DFT results

Formula  Space group  Case  Method  Remark  Result  measured
TiSe2  P-3m1  on the lattice of HfSe2  PBE  -  mean magnitude of the group velocity on the Fermi surface 2.553 10⁵ m/s  -
ordered W0.5Mo0.5N  Pmm2  +2% axial strain along [100] at fixed cross-section  PBEsol  -  mean magnitude of the group velocity on the Fermi surface 5.275 10⁵ m/s  -
BiAlPAs  Pmm2  under an applied pressure of 2 GPa  PBEsol  -  mean magnitude of the group velocity on the Fermi surface 5.633 10⁵ m/s  -
PdAu  R-3m  -  PBE  -  mean magnitude of the group velocity on the Fermi surface 4.903 10⁵ m/s  -
NiAs-type vanadium monophosphide  -  -  PBEsol  doubtful  mean magnitude of the group velocity on the Fermi surface 2.392 10⁵ m/s  -
tellurium  Pm-3m  -3.6% biaxial strain in (001), no Poisson relaxation  PBE  -  mean magnitude of the group velocity on the Fermi surface 15.83 10⁵ m/s; half-trace of the in-plane stress tensor (compression negative) -5.674 GPa  -
ZrSiGe2  R3m  -  PBEsol+SOC  -  mean magnitude of the group velocity on the Fermi surface 2.035 10⁵ m/s  -
P3Sb  Pm  -  LDA  doubtful  mean magnitude of the group velocity on the Fermi surface 4.846 10⁵ m/s  -
titanium(III) nitride  P63/mmc  -  LDA  doubtful  mean magnitude of the group velocity on the Fermi surface 3.839 10⁵ m/s  -
rock-salt manganous sulfide  -  -  PBE  not the ground state  mean magnitude of the group velocity on the Fermi surface 5.272 10⁵ m/s; G_VRH 39.95 GPa; Hill-averaged Young's modulus 97.32 GPa; c11 111.4 GPa; c12 30.56 GPa; c44 39.63 GPa  C11 = 143 GPa (NaCl structure), C12 = 74 GPa (NaCl structure), C44 = 52 GPa (NaCl structure)
MgRuP2  R3m  keeping the CdRuP2 lattice  rSCAN  -  mean magnitude of the group velocity on the Fermi surface 3.435 10⁵ m/s  -
face-centered cubic cobalt metal  -  -  PBE  -  mean magnitude of the group velocity on the Fermi surface 3.695 10⁵ m/s; near-E_F spin polarization -74.44 %; G_VRH 101.1 GPa; c44 142.8 GPa; maximum atom-resolved spin moment 1.680 μ_B; polycrystalline transverse sound velocity 3.355 km s⁻¹  C44 = 92 GPa (298 K); Co (P63/mmc): shear modulus = 78 GPa, transverse speed of sound = 3000 m/s; Co (cubic close-packed (fcc), nanocrystalline, Fm-3m): ordered moment = 1.8 μB (film, 21.6 nm, for Co, 300 K, SQUID magnetometry)
BePbSTe  R3m  +2.4% axial strain along [11-20] at fixed cross-section  rev-vdW-DF2  -  mean magnitude of the group velocity on the Fermi surface 10.53 10⁵ m/s; strain energy E_s 3.182 meV/atom; σ (uniaxial, tension positive) 1.911 GPa  -
CoNiPCl  P3m1  -  revPBE  -  mean magnitude of the group velocity on the Fermi surface 2.647 10⁵ m/s; maximum atom-resolved spin moment 1.924 μ_B  -
MnCo3  R-3m  -  PBEsol  -  mean magnitude of the group velocity on the Fermi surface 2.635 10⁵ m/s; near-E_F spin polarization -40.67 %; maximum atom-resolved spin moment 2.704 μ_B  Co0.75Mn0.25 (alloy, Fm-3m): ordered moment = 0.6 μB (for Co, average moment)
beta1-trinickel silicide  -  biaxially strained by -1% in the (001) plane  AM05  -  mean magnitude of the group velocity on the Fermi surface 1.687 10⁵ m/s; strain energy E_s 1.855 meV/atom; half-trace of the in-plane stress tensor (compression negative) -3.156 GPa  -
hcp Rh  P63/mmc  +1% uniaxial strain along [0001], other dimensions held  PBE  doubtful  mean magnitude of the group velocity on the Fermi surface 3.660 10⁵ m/s  -
SiAl2  P-3m1  keeping the GaAl2 lattice  PBE  doubtful  mean magnitude of the group velocity on the Fermi surface 12.37 10⁵ m/s  -
copper diiodide  P4/mmm  -  LDA  -  mean magnitude of the group velocity on the Fermi surface 5.566 10⁵ m/s  -
α-manganese monotelluride  P63/mmc  biaxially strained by -3% in the (0001) plane  LDA  -  mean magnitude of the group velocity on the Fermi surface 3.339 10⁵ m/s; maximum atom-resolved spin moment 3.979 μ_B  unstrained MnTe (NiAs type, P63/mmc): ordered moment = 5 μB (for Mn)
CrB-type CaSi  Cmcm  -  SCAN  doubtful  mean magnitude of the group velocity on the Fermi surface 3.690 10⁵ m/s  -
AuGaSe2  P3m1  keeping the AuScSe2 lattice  LDA  doubtful  mean magnitude of the group velocity on the Fermi surface 3.598 10⁵ m/s  -
AuIn  Fm-3m  -  PBEsol  doubtful  mean magnitude of the group velocity on the Fermi surface 13.72 10⁵ m/s  -
CuPbO2  P4mm  -  r²SCAN+rVV10  -  mean magnitude of the group velocity on the Fermi surface 5.566 10⁵ m/s  -
TmCd  Pm-3m  keeping the TmZn lattice  LDA  -  mean magnitude of the group velocity on the Fermi surface 0.730 10⁵ m/s; near-E_F spin polarization -88.93 %; maximum atom-resolved spin moment 1.230 μ_B  -
AgSn  R-3m  -  PBE  doubtful  mean magnitude of the group velocity on the Fermi surface 12.11 10⁵ m/s  -
CdSnS2  P4/mmm  -  PW91  doubtful  mean magnitude of the group velocity on the Fermi surface 6.763 10⁵ m/s  -
4H hexagonal metallic silver  -  relaxed from P63/mmc  rSCAN  doubtful  mean magnitude of the group velocity on the Fermi surface 14.49 10⁵ m/s  -
NaSn3  Pm-3m  uniaxially strained by +1.2% along [001]  PW91  doubtful  mean magnitude of the group velocity on the Fermi surface 7.006 10⁵ m/s  -
CoFe  Pm-3m  under an applied pressure of 6 GPa  revPBE  doubtful  mean magnitude of the group velocity on the Fermi surface 3.558 10⁵ m/s  -
rhodium aluminide  P63/mmc  -  PBE  doubtful  mean magnitude of the group velocity on the Fermi surface 4.345 10⁵ m/s  -
NiCu2Ru  P4/mmm  -  PBEsol  doubtful  mean magnitude of the group velocity on the Fermi surface 2.114 10⁵ m/s  -